Computed values

GGA-PBE run on YCo4Si (space group P-6m2) finished: average volume per atom = 13.7 Å³/atom
PET-OMAD-S+D3(BJ) (machine-learned potential) run on WSSe (space group P-3m1) finished: average volume per atom = 17.7 Å³/atom
PET-OMat-S (machine-learned potential) run on ScInN2 (space group P3m1), at 5 GPa finished: average volume per atom = 14.7 Å³/atom
GGA-PBE run on Ge2SeTe (space group R-3m) finished: average volume per atom = 24.9 Å³/atom
GGA-PBE run on NbBi (space group I4_1md), (001) in-plane biaxial strain of +1.6% finished: average volume per atom = 23.6 Å³/atom
PBE+D3(BJ) run on HfSe2 (space group P6_3/mmc) finished: average volume per atom = 24.3 Å³/atom
MACE-MPA-0+D3(BJ) (machine-learned potential) run on Al2B2N2AsP (space group P-6m2) (remark: doubtful: it relaxed to a cell whose proportions differ from the given one's by over 8%) finished: average volume per atom = 13.4 Å³/atom
GGA-PBEsol run on Sn2CGe (space group Pmm2) finished: average volume per atom = 21.2 Å³/atom
GGA-PBE run on CrReS6 (space group P4/m), under 20 GPa pressure finished: average volume per atom = 17.1 Å³/atom
optB88-vdW run on NbNiSi4 (space group F222), at 6 GPa finished: average volume per atom = 13.7 Å³/atom
PET-OMat-S+D3(BJ) (machine-learned potential) run on Ga2AlP3 (space group Imm2) finished: average volume per atom = 20.2 Å³/atom
r²SCAN run on ZrGa3 (space group I4/mmm) finished: average volume per atom = 17.2 Å³/atom [lab value: volume = 17.21 Å³/atom (diffraction)]
Tersoff (force field) run on Ge9Si (space group R3m), (10-10) in-plane biaxial strain of +3% finished: average volume per atom = 23.4 Å³/atom
PBE+D3(BJ) run on Ga2SeS (space group P-6m2), -0.5% biaxial strain in the (0001) plane finished: average volume per atom = 22.7 Å³/atom
PBE+D3(BJ) run on Bi2O2Se (space group I4/mmm), +1.5% strain applied along the [001] axis finished: average volume per atom = 19.0 Å³/atom [lab value: unstrained Bi2O2Se (I4/mmm): volume = 18.49 Å³/atom (diffraction)]
PW91 run on SiO2 (space group Fd-3m), +1% biaxial strain in the (110) plane finished: average volume per atom = 17.8 Å³/atom [lab value: unstrained SiO2 (Fd-3m): volume = 15.04 Å³/atom (diffraction)]